Within PBEsol, CoBa₂Se₂O₆Cl₂ in Pnnm (-0.5% uniaxial strain along [010]) (remark: doubtful) is found to have an electron effective mass of 5.49 m_0.

SnHfO₄ in P4̄m2 was studied in HSEsol, where its computed band-gap energy equals 3.00 eV.

Within HSE06, a 2D slab of ordered TiS₁.₅Se₀.₅ (on the lattice of Hf2S3Se) (remark: doubtful: the cells may differ in a second way, such as a distortion that only some of them made, so their differences needn't come from the stated change) is found to have a VBM depth below vacuum of 6.65 eV.

alpha-Sn in Fd3̄m was studied in PBE, where its mean atomic volume equals 37.2 Å^3/atom. As measured, it has a volume of 34.19 Å³/atom (diffraction).

Within PBEsol, CoSi in P63/mmc is found to have a mean atomic volume of 12.0 Å^3/atom.

zinc-blende BP (+1.6% biaxial strain in the (001) plane) was studied in PBE (remark: without LO-TO splitting), where its top zone-centre optical mode equals 781 cm-1. Experimentally, unstrained BP (zinc blende, F-43m) has a highest zone-centre phonon of 794 cm⁻¹ (300 K, Raman scattering).

Within r2SCAN, Si₂GeN₄ in P1 (-0.5% uniaxial strain along [010]) (remark: without LO-TO splitting) is found to have a top zone-centre optical mode of 1024 cm-1.

ScLuO₃ in P3m1 was studied in PBEsol, where its frequency of the lowest Γ-point optical mode (negative values denote imaginary frequencies) equals 149.6 cm-1, its orientationally averaged electronic relative permittivity εr,∞ equals 4.765, its long-wavelength index of refraction (isotropic average) equals 2.183 and its birefringence (ne − no) equals -0.067.

Within r2SCAN, ordered W₀.₃₇₅Mo₀.₆₂₅N in Cm (+2% biaxial strain in the (001) plane, other dimensions held) is found to have a computed band-gap energy of 0.00 eV.

Mg4HfSnSi2N8 in P1 was studied in PET-OMat-S (machine-learned potential), where its frequency of the lowest Γ-point optical mode (negative values denote imaginary frequencies) equals 118.2 cm-1.

NaSb₃O₉ in P6/mmm was studied in PET-OMAD-S (machine-learned potential), where its C44 equals 24.10 GPa.

Within PET-OMAD-S (machine-learned potential), ilmenite-type LiNbO3 in R-3 (at 4 GPa) is found to have a mean atomic volume of 10.5 Å^3/atom. Measurements on LiNbO3 (R-3) at ambient pressure find a volume of 11.26 Å³/atom (diffraction).

Within r2SCAN, 10H-SiC in P3m1 (+2% uniaxial strain along [1-100]) is found to have an a-axis lattice constant of 3.121 angstrom, a unit-cell parameter c of 25.14 angstrom, a density of 3.177 g/cc, a mean NN distance of 1.890 angstrom, a smallest first-neighbour distance of silicon of 1.889 angstrom and a longest Si–X distance (X = first-shell neighbor) of 1.909 angstrom. As measured, unstrained SiC (10H, P3m1) has a = 3.08, c = 25.18 Å. As measured, unstrained SiC (4-layer polytype, P63mc) has a density of 3.21 g/cm³ (ceramic, sintered, mixed 4H/6H, powder with 0.6 wt% O).

Within HSEsol, cubic GaP is found to have a computed Eg^dir of 2.812 eV. Experiment gives it a smallest direct gap of 2.78 eV (298 K, at zone centre).

Within MACE-MPA-0 (machine-learned potential), W₂HfN₃ in I4/mmm is found to have a C44 of 42.18 GPa, a Poisson's ratio (Voigt–Reuss–Hill average) of 0.373, a longitudinal acoustic velocity (polycrystalline average) of 5.574 km/s, a polycrystalline shear wave velocity of 2.507 km/s and a Debye temperature derived from elastic moduli of 377.6 K.

Within PBEsol, Pd₃Co₃FeMn in R3̄m is found to have a density of 9.971 g/cc, a mean NN distance of 2.609 angstrom, an a-axis lattice constant of 5.239 angstrom, a unit-cell parameter c of 12.75 angstrom and an average nearest-neighbor distance at the 12-coordinate Pd site of 2.614 angstrom.

GaIn₃PAs₃ in R3m (-3% uniaxial strain along [11-20]) was studied in GFN1-xTB (tight binding), where its elastic strain energy equals 4.031 meV/atom and its axial stress under uniaxial loading (tensile positive) equals -1.694 GPa.

Within HSE06+D3(BJ)-ATM, ZnCdSeTe in R3m (-3.6% biaxial strain in the (10-10) plane, other dimensions held) is found to have a computed Eg^dir of 1.690 eV.

Within MACE-MPA-0 (machine-learned potential), SnNbBa₂O₆ in I4/m is found to have a heat of formation of -2.60 eV per atom.

Within SevenNet-l3i5 (machine-learned potential), ordered Hf₀.₅Zr₀.₅O₂ in I4₁/a (+4.5% biaxial strain in the (001) plane, other dimensions held) is found to have an elastic strain energy of 74.81 meV/atom and a mean in-plane normal stress in the tension-positive convention of 20.03 GPa.

Within PBEsol, Al₂ZnO₄ spinel (remark: doubtful) is found to have a hole effective mass (harmonic mean over directions) of 0.872 m_0.

Mg2AsI in P3m1 (-2.25% biaxial strain in the (10-10) plane, other dimensions held) was studied in r2SCAN, where its computed Eg^dir equals 2.495 eV.

In5Al2PAs6 in Imm2 was studied in PET-OMat-S+D3(BJ) (machine-learned potential), where its Debye temperature derived from elastic moduli equals 270.1 K.

Within PBE, Rh in Fm-3m is found to have a bulk modulus B0 of 253 GPa. Experimentally, it has a bulk modulus of 264 GPa (fcc, ultrasound).